Simulation summary

LiPdSiY (F-43m, No. 216) / PBEsol / volume 16 Å³/atom
Y3Ru2Ni (P4/mmm) / PET-OMat-S (machine-learned potential) / volume 20 Å³/atom
Cd3Lu2Y (P-3m1, No. 164) / r²SCAN / volume 25 Å³/atom
ordered Hf0.25Ti0.75S2 (R-3m, No. 166) / PET-OMAD-S (machine-learned potential) / volume 19 Å³/atom
ordered Sc0.5Ga0.5N (P2/m, No. 10), biaxial ε_∥ = +2.4%, (100) plane / PBEsol / volume 11 Å³/atom
Ag2Br6PbSn (Cm, No. 8), biaxial ε_∥ = +2%, (001) plane / LDA / volume 34 Å³/atom
AgCa2FeO6 (R-3, No. 148) / MS-PBEl / volume 12 Å³/atom
S2Sb (C2/m, No. 12) / rVV10 / volume 26 Å³/atom
Ba2LaO6Sb (R-3, No. 148) / PBEsol / volume 16 Å³/atom
AgNiSn (P4/nmm, No. 129) / PBEsol / volume 17 Å³/atom
Mo3Ta (Immm, No. 71) / MACE-MPA-0 (machine-learned potential) / volume 16 Å³/atom
HgPbSe2 (P-4m2, No. 115), biaxial ε_∥ = +1%, (110) plane / LDA / volume 32 Å³/atom
As2In5NP2 (R3m, No. 160), under 4 GPa pressure / PBEsol / volume 23 Å³/atom
Al3Fe (P4_2/mnm, No. 136) / PBEsol / volume 15 Å³/atom
Rh5Zn (Cmmm) / r²SCAN / volume 14 Å³/atom
CrCuO6Sc2 (C2/m, No. 12) / HSE06 / volume 11 Å³/atom
AgSr4 (Pm-3m, No. 221) / HSE06 / volume 51 Å³/atom
GaN2Sb (R3m, No. 160) / LDA / volume 14 Å³/atom
AgCa2 (I4/mcm, No. 140) / HSE06 / volume 32 Å³/atom
Mg2Pd2Sc (C2/m, No. 12) / HSE03 / volume 18 Å³/atom
Mo2Si (P4/nmm) / LDA / volume 15 Å³/atom
GaGePb (R-3m, No. 166) / PBEsol / volume 28 Å³/atom
Y2ScRh3Ni6 (C2/m) / PBEsol / volume 14 Å³/atom
LaO6PtSb (P312, No. 149), biaxial ε_∥ = +0.8%, (0001) plane / r²SCAN / volume 14 Å³/atom
O2Sn (I-4, No. 82) / vdW-DF2 / volume 25 Å³/atom; vs observed: O2Sn (P42/mnm): volume 11.91 Å³/atom (diffraction)
RbZnInBr6 (P312) / PET-OMAD-S (machine-learned potential) / volume 34 Å³/atom
As5BGa4 (I-4m2, No. 119), -1% strain applied along the [100] axis / revPBE0 / volume 21 Å³/atom
AlSn3Ta4V4 (P2/m, No. 10) / r²SCAN / volume 17 Å³/atom
Ag2HgS2Se2Sn (Fmm2, No. 42), biaxial ε_∥ = +1.2%, (001) plane / LDA / volume 25 Å³/atom
Ba2Bi2O2Te3 (C2/m, No. 12) / r2SCAN-L / volume 31 Å³/atom
HfS6SnZr (R3, No. 146), under 2 GPa pressure / LDA / volume 20 Å³/atom
Ga2Ir2MgY (P-3m1, No. 164) / HSE12s / volume 17 Å³/atom